Simulation summary

At the DFT (LDA) level, beta-silicon nitride shows a computed smallest direct gap of 4.372 eV. In the lab, Si3N4 (cubic spinel, Fd-3m) shows a band gap of 4.8 eV (powder, soft X-ray absorption and emission spectroscopy). At the DFT-PBEsol level, the (0 1 0) facet of ScAlN2 (space group Pna2_1, no. 33) (6.8 Å film) shows a computed smallest direct gap of 2.368 eV. At the HSE06@PBE level, PAsO4 (space group Pnma, no. 62) shows a computed smallest direct gap of 6.511 eV. At the LAK level, the (1 1 0) facet of tetragonal silver indium diselenide (4.4 Å film) shows a computed smallest direct gap of 2.339 eV. In experiments on bulk AgInSe2 (chalcopyrite, I-42d), the band gap is 1.24 eV (direct). According to r²SCAN+D3(BJ), a sheet of tetradymite (Bi2Te2S) (space group R-3m) (2 layers) has a computed smallest direct gap of 0.935 eV. In experiments on bulk Bi2Te2S (R-3m), the band gap is 0.22 eV (polycrystal, from the Seebeck coefficient against temperature). According to HSE03, the (10-10) facet of WZ aluminum arsenide (10.4 Å film) has a computed smallest direct gap of 2.169 eV. When bulk AlAs (zincblende, F-43m) is measured, the smallest direct gap is 3.03 eV (300 K, excitonic gap, high impurity content, photoluminescence). At the HSE06@PBE level, the (010) surface of BaGa2As2 (space group P21/c) (20.2 Å film) shows a computed smallest direct gap of 1.244 eV. At the DFT-PBE level, the (11-20) facet of Na2TaNbO6 (space group R-3, no. 148) (5.5 Å film) shows a computed smallest direct gap of 3.536 eV.